SnZnSSe (P3m1) | PET-OMat-S (machine-learned potential) (remark: without LO-TO splitting) | top optical phonon: 276 cm⁻¹
ordered CuGa0.5In0.5O2 (P-3m1, trigonal) | PBEsol | shear modulus (Hill average): 43.60 GPa | Young's modulus (Hill average): 118.9 GPa | elastic constant C11: 187.8 GPa | elastic constant C12: 85.86 GPa | elastic constant C13: 110.6 GPa
Zr6CN3 (R3, rhombohedral) | LDA (remark: doubtful: it includes the strain energy of another functional's geometry) | energy of formation: -1.50 eV per atom
NbTi3Si8 (Pmm2, orthorhombic) | r2SCAN (remark: doubtful: it includes the strain energy of another functional's geometry) | energy of formation: -0.51 eV per atom
CdTiPAs (R3m, rhombohedral), +2% biaxial strain in the (0001) plane, other dimensions held | PBEsol (remark: without LO-TO splitting) | top optical phonon: 418 cm⁻¹
ordered GeS0.25Se0.25Te0.5 (Pm, monoclinic), Pm order with 17% unlike pairs | rev-vdW-DF2 | lattice constant a: 4.516 Å | lattice constant b: 3.997 Å | lattice constant c: 11.11 Å | density: 5.440 g/cm³ | mean distance to the nearest neighbour: 2.631 Å
PtNi (P-3m1, trigonal) | PBEsol | density: 16.09 g/cm³ | mean distance to the nearest neighbour: 2.510 Å | lattice constant a: 2.669 Å | lattice constant c: 8.488 Å | mean distance from the Pt site to its 12 nearest neighbours: 2.705 Å
Ga2O3 (C2/c) | PBE | volume: 13.5 Å³ per atom [observed: Ga2O3 (C2/m): volume = 10.44 Å³/atom (273 K, diffraction)]
ordered HgSe0.25Te0.75 (P3m1, trigonal) | RPBE | calculated band gap: 0.00 eV
YSc4InN6 (C2/m, monoclinic) | SevenNet-0 (machine-learned potential) (remark: without LO-TO splitting) | top optical phonon: 621 cm⁻¹
TaRuIrCo (Pmmm, orthorhombic), -0.8% uniaxial strain along [100] | PET-OMat-S (machine-learned potential) | volume: 14.0 Å³ per atom
WZ AlAs, +1.5% uniaxial strain along [1-100], other dimensions held | PBE (remark: without LO-TO splitting) | top optical phonon: 345 cm⁻¹ [observed: unstrained AlAs (zinc blende, F-43m): highest zone-centre phonon = 363 cm⁻¹ (Raman)]
Ga4AlBP6 (Cm, monoclinic) | PBEsol | energy of formation: -0.32 eV per atom
Cd2SSe (R3m) | r2SCAN | volume: 27.1 Å³ per atom
VNbO4 (I-4m2, tetragonal), -0.5% biaxial strain in the (001) plane | PBEsol | strain normal to the (001) plane: 0.938 %
RuNiSi (F-43m, cubic) | PBEsol | lowest optical phonon at the zone centre (negative if imaginary): 222.8 cm⁻¹
HfVO4 (Pmn21) | SCAN | largest spin moment on one atom: 1.047 μB
SiGe9 (Imm2) | PBE+SOC (remark: doubtful: it includes the strain energy of another functional's geometry) | energy of formation: 0.02 eV per atom
hexagonal MoP, -3% biaxial strain in the (10-10) plane | revPBE | lowest optical phonon at the zone centre (negative if imaginary): 411.0 cm⁻¹
ScGa2AlO6 (R3, rhombohedral), +1.5% biaxial strain in the (0001) plane | PBE | volume: 10.4 Å³ per atom
Cr3MnSe4 (P2/m, monoclinic) | r2SCAN (remark: not the ground state; doubtful: it includes the strain energy of another functional's geometry) | energy of formation: -0.65 eV per atom
Ruddlesden-Popper Sr2MoO4 | WC | density of states within about 0.2 eV of the Fermi level: 0.355 states/eV per atom
Ge7C (P-43m) | PET-MAD-S 1.6 (machine-learned potential) | shear modulus (Hill average): 52.28 GPa | Young's modulus (Hill average): 129.2 GPa | elastic constant C11: 133.7 GPa | elastic constant C12: 55.33 GPa | elastic constant C44: 63.42 GPa
ordered PbS0.5Se0.5 (R-3m, rhombohedral), +4.5% biaxial strain in the (0001) plane, other dimensions held | PBEsol | mean distance to the nearest neighbour: 3.073 Å | shortest distance from Se to its first shell of neighbours: 3.130 Å | longest distance from Se to its first shell of neighbours: 3.130 Å